Calculated properties

Pd5GeP [P4/mmm] was studied in r2SCAN (remark: metallic, and in good metals electrons carry most of the heat), where its Pugh's ratio B/G equals 3.77, its longitudinal elastic wave velocity (v_l) equals 4.85 km s⁻¹, its transverse sound velocity equals 2.15 km s⁻¹, its average sound velocity equals 2.43 km s⁻¹, its Debye temperature equals 293 K and its κ_L,min equals 0.84 W/(m·K).
Within r2SCAN, MnPd2Zn [No. 139] is found to have a mean net atomic charge of Mn from Bader analysis of 0.88 e, a mean net atomic charge of Pd from Bader analysis of -0.62 e and a mean net atomic charge of Zn from Bader analysis of 0.36 e.
Within r2SCAN+rVV10, PdTeCl2 [No. 2] is found to have a m_e* at 20° from [1−10] of 0.39 m_e, a m_e* at 16° from [111] of 0.85 m_e and a m_e* at 18° from [11−1] of 1.7 m_e.
C9H13FN6O3 [No. 2] was studied in r2SCAN+rVV10, where its energy above hull (E_hull) equals 142 meV per atom, its cohesive energy equals 4.73 eV per atom and its calculated density equals 1.64 g/cc.
RbNa2TlI4 [No. 10] was studied in HSE06, where its computed band-gap energy equals 3.89 eV.
CsRbGeO2Se [No. 12] was studied in r2SCAN+rVV10, where its n-type DOS effective mass equals 0.41 m_e, its CB effective density of states at 300 K equals 6.5e+18 cm^-3, its energy separation to the next conduction band equals 1.70 eV, its effective mass of a hole (m*_h) equals 4.5 m_e, its m_dh* equals 6.8 m_e and its N_V (300 K) equals 4.5e+20 cm^-3.
Within r2SCAN, Pu2Ir5B4 [Fmmm] is found to have a 6d-projected electron count per Pu site in the occupied bands of 2.3, a Pu 6d-band center vs. E_F (occupied states) of -3.98 eV, a 5f-projected electron count per Pu site in the occupied bands of 5.4, a Pu 5f-band center vs. E_F (occupied states) of -1.16 eV, a 5d-projected electron count per Ir site in the occupied bands of 7.8 and an Ir 5d-band center vs. E_F (occupied states) of -4.18 eV.
Ca2PdCuP2 [No. 187] was studied in r2SCAN, where its shear modulus G equals 44.8 GPa, its Young's modulus equals 114 GPa, its lateral contraction ratio ν equals 0.27, its calculated density equals 4.50 g/cc, its hydrostatic bulk modulus equals 79.0 GPa and its universal anisotropy equals 0.38.
Ba6Ag5Au [Cmmm] was studied in r2SCAN, where its volume-normalised absorption cross-section of a small spherical particle in water over 400–700 nm equals 21 μm²/μm³ and its volume-normalised absorption cross-section of a small spherical particle in water over 700–1350 nm equals 18 μm²/μm³.
Within r2SCAN+rVV10, C10H16Li4N2O10 [No. 2] is found to have a 2p-projected electron count per C site in the occupied bands of 2.4, an occupied C 2p band center relative to the valence band maximum of -5.52 eV, a 2p-projected electron count per O site in the occupied bands of 4.9, an occupied O 2p band center relative to the valence band maximum of -3.50 eV, a 2p-projected electron count per N site in the occupied bands of 3.4 and an occupied N 2p band center relative to the valence band maximum of -3.68 eV.
Within r2SCAN+rVV10, β-GeSe2 is found to have a mean net atomic charge of Ge from Bader analysis of 1.02 e and a mean net atomic charge of Se from Bader analysis of -0.51 e.
VNi3Pt3 [No. 176] was studied in r2SCAN, where its absolute local spin moment on V including SOC equals 0.41 Bohr magnetons, its absolute local spin moment on Ni including SOC equals 0.75 Bohr magnetons, its absolute local spin moment on Pt including SOC equals 0.15 Bohr magnetons and its net spin moment with SOC equals 2.03 μB per formula unit.
ordered Sc2Se0.5S2.5 [No. 12] was studied in r2SCAN shifted to the HSE06 gap, where its n at 589 nm along the indicatrix axis 28° from the crystallographic c axis equals 2.76, its refractive index along the b axis at 589 nm equals 2.95 and its RI at 589 nm (vibration direction 13° from a) equals 3.02.
Within r2SCAN+rVV10 shifted to the HSE06 gap, C25H30Cl2FeN6O8 [No. 1] is found to have a direct absorption edge (α = 1 μm⁻¹) of 3.75 eV, a computed absorption onset relative to the band gap of 0.08 eV, a direct absorption edge (α = 10 μm⁻¹) of 3.76 eV, an α at 589 nm (direct transitions only) of 0.00 per μm and an ideal solar cell efficiency η (thickness L = 0.5 μm, direct absorption) of 0.4 %.
Sc4Ga2S [C2/m] was studied in r2SCAN, where its avg. Im ε_inter for λ from 800 to 2500 nm equals 29.
C15H9F3O2 [No. 4] was studied in r2SCAN+rVV10, where its mean atoms-in-molecules (AIM) basin volume for C equals 9.9 Å3, its mean atoms-in-molecules (AIM) basin volume for H equals 6.2 Å3, its mean atoms-in-molecules (AIM) basin volume for O equals 17.5 Å3 and its mean atoms-in-molecules (AIM) basin volume for F equals 15.5 Å3.
Within r2SCAN, Rb7Au5O2 [No. 71] is found to have an energy offset between the first and second valence bands of 0.07 eV.
Y12Cu5Bi [No. 71] was studied in r2SCAN, where its mean net atomic charge of Y from Bader analysis equals 1.07 e, its mean net atomic charge of Cu from Bader analysis equals -2.14 e and its mean net atomic charge of Bi from Bader analysis equals -2.09 e.
In experiments on GdFe2 (Fd-3m), the formation enthalpy is -35 kJ/mol (at 298 K, by solution calorimetry). Within r2SCAN, C15 GdFe2 [Fd-3m] is found to have a formation energy of 0.00 eV per atom.
Ag3In3Ga8 [No. 71] was studied in r2SCAN, where its mean atoms-in-molecules (AIM) basin volume for Ag equals 19.3 Å3, its mean atoms-in-molecules (AIM) basin volume for In equals 22.7 Å3 and its mean atoms-in-molecules (AIM) basin volume for Ga equals 18.5 Å3.
Within r2SCAN, Sr4Sn5Ge2 [No. 10] is found to have a reflectance (λ = 450 nm) of 48 %, a reflectance (λ = 550 nm) of 46 %, a reflectance (λ = 633 nm) of 47 % and a reflectance (λ = 650 nm) of 48 %.
Within r2SCAN, Nb2RuPt6 [No. 12] is found to have a L* of 82, an a* value of 0.00, a CIELAB b* (+ yellow, − blue) of -3 and a chroma in the CIE L*a*b* colour space of 3.
C10H10CuN2O6P2 [No. 2] was studied in r2SCAN+rVV10 shifted to the HSE06 gap, where its refractive index in the long-wavelength limit equals 1.67, its high-frequency dielectric constant equals 2.77, its index of refraction at 589 nm equals 1.69, its static electronic birefringence equals 0.259, its Δn(589 nm) equals 0.276 and its ν_d equals 45.
Within r2SCAN+U, CrPaAsO6 [No. 163] is found to have a magnitude of C_Q(As) of 2.93 MHz, a highest As NQR frequency of 1.46 MHz, a principal EFG component V_zz at the O site of 10.2 ×10²¹ V/m², an O-site field-gradient asymmetry parameter of 0.56, a magnitude of C_Q(O) of 6.32 MHz and a highest O NQR frequency of 1.80 MHz.
Within r2SCAN, La2Bi2OS4F [No. 115] is found to have an absorptive part of the interband relative permittivity at 0.5 eV of 23, an absorptive part of the interband relative permittivity at 0.75 eV of 14, an absorptive part of the interband relative permittivity at 1 eV of 3.3, an absorptive part of the interband relative permittivity at 1.25 eV of 1.3, an absorptive part of the interband relative permittivity at 1.5 eV of 0.87 and an absorptive part of the interband relative permittivity at 2 eV of 2.3.
L21 Mn2TiSi was studied in r2SCAN+SOC, where its orbital moment μ_L of Mn for spins parallel to the a axis equals 0.023 Bohr magnetons, its orbital moment μ_L of Ti for spins parallel to the a axis equals -0.007 Bohr magnetons and its orbital moment μ_L of Si for spins parallel to the a axis equals 0.003 Bohr magnetons.
YOs2Si2 [I4/mmm] was studied in r2SCAN, where its mean atoms-in-molecules (AIM) basin volume for Y equals 14.5 Å3, its mean atoms-in-molecules (AIM) basin volume for Os equals 22.1 Å3 and its mean atoms-in-molecules (AIM) basin volume for Si equals 12.4 Å3.
Within r2SCAN, NiRh2Se2 [No. 72] is found to have a 3d-projected electron count per Ni site in the occupied bands of 8.9, a Ni 3d-band center vs. E_F (occupied states) of -2.09 eV, a 4d-projected electron count per Rh site in the occupied bands of 8.3, a Rh 4d-band center vs. E_F (occupied states) of -2.47 eV, a 4p-projected electron count per Se site in the occupied bands of 4.2 and a Se 4p-band center vs. E_F (occupied states) of -5.47 eV.
Within r2SCAN+rVV10 shifted to the HSE06 gap, TlH2SCl [Pmma] is found to have a n_a(589 nm) of 2.01, a refractive index along the b axis at 589 nm of 2.01 and a n (E ∥ c, λ = 589 nm) of 1.96.
GeS [P3m1] was studied in r2SCAN+rVV10, where its magnitude of C_Q(S) equals 6.07 MHz and its highest S NQR frequency equals 3.04 MHz.
Li2Ti2O5 [C2/m] was studied in r2SCAN, where its formation energy equals -2.95 eV per atom.
Within r2SCAN+rVV10, ErSeI [No. 59] is found to have a principal EFG component V_zz at the Se site of 1.64 ×10²¹ V/m², a Se-site field-gradient asymmetry parameter of 0.32, a principal EFG component V_zz at the I site of -13.7 ×10²¹ V/m², an I-site field-gradient asymmetry parameter of 0.17, a magnitude of C_Q(I) of 228 MHz and a highest I NQR frequency of 68.0 MHz.